First-principles data

As measured, GaAs (F-43m) has a volume of 22.59 Å³/atom (diffraction).
Q: What does PET-MAD-S 1.6 (machine-learned potential) give for zinc-blende GaAs [No. 216]?
A: The volume is 23 Å³/atom.

Experiment gives SnNi2Ti (Fm-3m) a volume of 14.11 Å³/atom (diffraction).
Q: What does PET-OMAD-S (machine-learned potential) give for Heusler SnNi2Ti?
A: The volume is 14 Å³/atom.

Q: What does optB88-vdW give for 2H graphite (C) (+1% (0001) biaxial strain, out-of-plane dimension fixed)?
A: The energy relative to the unstrained cell is 6.280 meV/atom and the mean in-plane stress, positive in tension is 11.77 GPa.

Task: estimate the PBE result for B2 MoTa.
Answer: density of states within about 0.2 eV of the Fermi level 0.581 states/eV per atom, mean Fermi velocity 8.093 10⁵ m/s, Drude plasma energy (mean over directions) 8.180 eV and resistivity times mean free path, ρλ (mean over directions) 6.643 10⁻¹⁶ Ω m²

Q: What does PBEsol give for CdBaO2 [No. 123]?
A: The bulk modulus is 93 GPa.

Q: What does LDA give for Mo2Nb [No. 139]?
A: The elastic constant C13 is 166.0 GPa, the elastic constant C33 is 441.3 GPa, the elastic constant C44 is 87.45 GPa, the Poisson's ratio (Hill average) is 0.321, the longitudinal speed of sound in a polycrystal is 6.361 km/s and the transverse speed of sound in a polycrystal is 3.267 km/s.

Task: estimate the PBE+rVV10L result for B2 RuTi (-0.5% equibiaxial strain in (001)).
Answer: resistivity times mean free path, ρλ (in the basal plane) 14.85 10⁻¹⁶ Ω m², resistivity times mean free path, ρλ (along c) 15.40 10⁻¹⁶ Ω m², energy relative to the unstrained cell 1.068 meV/atom and mean in-plane stress, positive in tension -2.304 GPa

Q: What does LDA give for GaAlP2 [I-42d]?
A: The hole mass (harmonic mean over directions) is 0.270 m_e.